DFT results

r2SCAN+rVV10 gives BaIn2Se4 [#97] a 5p orbital population per Ba atom (occupied states) of 6.0, an occupied Ba 5p band center relative to the valence band maximum of -12.28 eV, a 5s orbital population per In atom (occupied states) of 1.0, an occupied In 5s band center relative to the valence band maximum of -5.40 eV, a 5p orbital population per In atom (occupied states) of 1.6 and a 4p orbital population per Se atom (occupied states) of 4.8.

r2SCAN+rVV10 shifted to the HSE06 gap gives LiCl2 [P-1] a refractive index at 589 nm for light polarized at 25° to a of 1.61, an index of refraction at 589 nm along a principal axis tilted 46° from b of 1.62 and a refractive index n for 589 nm light polarised at 24° to the c axis of 2.27.

r2SCAN+rVV10 predicts that Hg2Te2Cl [#2] has a V_zz(Cl) of 4.08 ×10²¹ V/m², a chlorine electric field gradient (EFG) asymmetry parameter of 0.72, a Cl quadrupolar coupling constant C_Q (absolute value) of 8.06 MHz and a Cl NQR frequency ν_NQR (highest line) of 4.37 MHz.

DFT-r2SCAN predicts that ScMgZrTi [#99] has a minimum zirconium–titanium bond distance d_min of 2.99 Å, a distance between nearest magnesium atoms of 3.07 Å and a distance between nearest scandium atoms of 3.07 Å.

r2SCAN shifted to the HSE06 gap gives CaNbF7 [#11] a long-wavelength refractive index of 1.61, an ion-clamped dielectric constant of 2.60, a refractive index n (λ = 589 nm) of 1.63, an optical anisotropy Δn in the long-wavelength limit of 0.013, a birefringence value (Δn) at λ = 589 nm of 0.014 and a constringence of 62.

DFT-HSE06 gives C6H6CoNO3P [#2] a calculated VBM–CBM gap of 3.96 eV.

DFT-r2SCAN gives Sr2TiO4 [#14] a bulk modulus B_0 of 85 GPa.

DFT-r2SCAN gives ZrPd2Au [#139] an E_form of -0.75 eV/atom.

r2SCAN+rVV10 shifted to the HSE06 gap predicts that K2Na2CeS4 [#12] has a calculated optical absorption onset relative to E_g of 0.34 eV, a direct optical absorption onset E_onset at 10 μm⁻¹ of 2.92 eV, an α at 589 nm (direct transitions only) of 0.00 per μm and an ideal solar conversion efficiency of a 0.5 micron thick PV cell without phonon-assisted absorption of 10.2 %.

DFT-r2SCAN predicts that LaIr2Sb2 [#129] has a 5d orbital population per La atom (occupied states) of 2.2, a La 5d-band center vs. E_F (occupied states) of -2.64 eV, a 4f orbital population per La atom (occupied states) of 0.2, a La 4f-band center vs. E_F (occupied states) of -1.86 eV, a 5d orbital population per Ir atom (occupied states) of 8.2 and an Ir 5d-band center vs. E_F (occupied states) of -2.98 eV.

DFT-r2SCAN predicts that Hf3TiAs4 [#156] has an E_form of -1.13 eV/atom.

DFT-r2SCAN predicts that V2FePtN [#123] has a ρλ product along the least favorable axis of 10.0 ×10⁻¹⁶ Ω m² and a charge-current spin polarization P_j of 24 %.

r2SCAN+rVV10 gives La4SnSbS2 [#10] a mean atoms-in-molecules (AIM) basin volume for La of 24.0 Å³, a mean atoms-in-molecules (AIM) basin volume for Sn of 42.0 Å³, a mean atoms-in-molecules (AIM) basin volume for Sb of 42.0 Å³ and a mean atoms-in-molecules (AIM) basin volume for S of 30.7 Å³.

DFT-r2SCAN gives ZrCuAg [#187] a minimum copper–silver bond distance d_min of 2.62 Å and a distance between nearest zirconium atoms of 2.85 Å.

r2SCAN+rVV10 gives LiPbLaSe3 [#11] an E_form of -1.50 eV/atom.

r2SCAN+rVV10 gives C13H12Cl3N3Zn [#2] a 2p orbital population per C atom (occupied states) of 2.7, an occupied C 2p band center relative to the valence band maximum of -5.36 eV, a 3p orbital population per Cl atom (occupied states) of 5.7 and an occupied Cl 3p band center relative to the valence band maximum of -2.26 eV.

DFT-r2SCAN gives Ir2TaAl [#123] a mean atoms-in-molecules (AIM) basin volume for Ir of 20.8 Å³, a mean atoms-in-molecules (AIM) basin volume for Ta of 12.7 Å³ and a mean atoms-in-molecules (AIM) basin volume for Al of 4.2 Å³.

Experimentally, Mg3(PO4)2 (P21/c) has a bulk modulus of 81.6 GPa (chopinite (Mg-sarcopside), Mg3(PO4)2-II, powder, 300 K, synchrotron energy-dispersive XRD). DFT-r2SCAN gives chopinite Mg3(PO4)2 [P21/c] a bulk modulus B_0 of 93 GPa.

DFT-r2SCAN predicts that YSc2Ga2 [#127] has an imaginary part of the interband dielectric function at 0.5 eV of 72, an imaginary part of the interband dielectric function at 0.75 eV of 49, an imaginary part of the interband dielectric function at 1 eV of 41, an imaginary part of the interband dielectric function at 1.25 eV of 34, an imaginary part of the interband dielectric function at 1.5 eV of 22 and an imaginary part of the interband dielectric function at 2 eV of 14.

DFT-r2SCAN gives Ba5Ga5Pb [#187] an elastic stiffness constant C11 of 55.1 GPa, an elastic stiffness constant C12 of 10.1 GPa, an elastic stiffness constant C13 of 24.9 GPa, an elastic stiffness constant C33 of 57.3 GPa and an elastic stiffness constant C44 of 20.7 GPa.

DFT-r2SCAN predicts that NiAu6Zn12 [#166] has an imaginary part of the interband dielectric function at 0.5 eV of 107, an imaginary part of the interband dielectric function at 0.75 eV of 73, an imaginary part of the interband dielectric function at 1 eV of 45, an imaginary part of the interband dielectric function at 1.25 eV of 34, an imaginary part of the interband dielectric function at 1.5 eV of 35 and an imaginary part of the interband dielectric function at 2 eV of 32.

r2SCAN + SOC gives Sr3ZnNiO6 [#167] a r2SCAN band gap with spin-orbit coupling of 1.82 eV.

DFT-r2SCAN gives Cu6Au2Zn3 [#2] a distance between nearest zinc atoms of 2.46 Å, a distance between nearest copper atoms of 2.48 Å and a minimum copper–gold bond distance d_min of 2.58 Å.

DFT-r2SCAN gives LaMgPd2Zn [#119] (remark: metallic, and in good metals electrons carry most of the heat) an electronic thermal conductivity from the Wiedemann–Franz law at 300 K of 42 W/m·K, a ratio of bulk to shear moduli (K/G) of 4.41, a longitudinal elastic wave velocity (v_l) of 3.91 km s⁻¹, a transverse sound velocity of 1.63 km s⁻¹, an average sound velocity of 1.84 km s⁻¹, a Debye temperature θ_D of 201 K and a minimal lattice thermal conductivity (k_min) of 0.54 W/m·K.